r2SCAN gives monoclinic P3Tc2 (space group C2/m, #12) a heat of formation of -0.60 eV/atom.

r2SCAN predicts that orthorhombic B4ScV2 (space group Immm, #71) has a calculated band-gap energy of 0.00 eV.

r2SCAN gives orthorhombic CdHgK (space group Pnma, #62) a calculated band-gap energy of 0.00 eV.

r2SCAN predicts that orthorhombic Pd6PtTlZn2 (space group Cmmm, #65) has a volume per atom of 15.3 Å^3/atom.

r2SCAN+rVV10, under hydrostatic pressure gives CuPt-ordered InAlP2 (space group R3m) a hydrostatic bulk modulus of 80 GPa.

r2SCAN+rVV10 predicts that orthorhombic AuLuSe2 (space group Pnma, #62) has a crystal density of 8.80 g/cm³, a ΔE vs. competing phases of 84 meV atom⁻¹ and a cohesive energy per atom of 4.70 eV/atom.

r2SCAN gives orthorhombic Al4CO4 (aluminum tetraoxycarbide) (space group Cmc21, #36) a modulus of elasticity in shear of 73 GPa and a Young's modulus E of 186 GPa.

r2SCAN predicts that Sr8Mn2FeN8 (space group C2/m) has a crystal density of 4.52 g/cm³, a ΔE vs. competing phases of -1 meV atom⁻¹, a cohesive energy per atom of 4.21 eV/atom and a density of states at the Fermi energy of 0.20 per eV per atom.

r2SCAN gives hexagonal BGe3Mo2Zr3 (space group P63/mcm, #193) a heat of formation of -0.69 eV/atom.

HSE06 predicts that γ-MgH2 (space group Pbcn) has a calculated minimum direct band gap of 4.86 eV, a crystal density of 1.47 g/cm³ and a ΔE vs. competing phases of -219 meV atom⁻¹. In the lab, MgH2 (P42/mnm) shows a density of 1.44 g/cm³.

PBE predicts that monoclinic Gd3KS5 (space group C2/m, #12) has a max. atomic moment of 6.89 Bohr magnetons, a magnetization of 0.00 T and a FM stabilisation energy against the most favourable competing order of -5 meV per magnetic atom.

r2SCAN+rVV10 gives trigonal Ag2BrI (space group P3m1, #156) a volume per atom of 32.1 Å^3/atom.

r2SCANh predicts that tetragonal CuLi3O3 (space group P42/mnm, #136) has a calculated minimum direct band gap of 2.71 eV, a crystal density of 3.32 g/cm³ and a ΔE vs. competing phases of -48 meV atom⁻¹. Experimentally, it has a density of 3.17 g/cm³ (Li3AuO3 type, powder).

r2SCAN+U predicts that Cr3O5 (space group P-1) has a volume per atom of 9.8 Å^3/atom.

r2SCAN predicts that tetragonal Cs2Np2O7 (space group I4/mmm, #139) has a calculated minimum direct band gap of 1.73 eV.

r2SCAN predicts that MnP-type platinum monogermanide (space group Pnma, #62) has a calculated band-gap energy of 0.00 eV. Experiment gives it a band gap of 0 eV (a metal, no gap).

r2SCAN gives BaCaMn2Ge2 (space group P4/nmm) a compression modulus of 32 GPa.

r2SCAN+rVV10 gives rhombohedral AlSiTe3 (space group R-3, #148) a calculated band-gap energy of 1.51 eV.

HSE06 gives orthorhombic ClTeY (space group Pmmn, #59) a calculated minimum direct band gap of 2.20 eV.

HSE06 gives rhombohedral CaZrO3 (calcium zirconate) (space group R-3, #148) a calculated band-gap energy of 6.56 eV.

r2SCAN predicts that trigonal GeIKO6 (space group P312, #149) has a volume per atom of 14.7 Å^3/atom.

r2SCAN predicts that tetragonal Mn5Pd2Rh (space group I4/mmm, #139) has a volume per atom of 14.7 Å^3/atom.

r2SCAN gives Li4Pd5O12 (space group C2/c) a heat of formation of -1.05 eV/atom.

DD-r2SCANH with spin-orbit coupling predicts that hexagonal BaNaSb (space group P-62m, #189) has an Eg^dir − Eg (DD-r2SCANH) of 0.00 eV.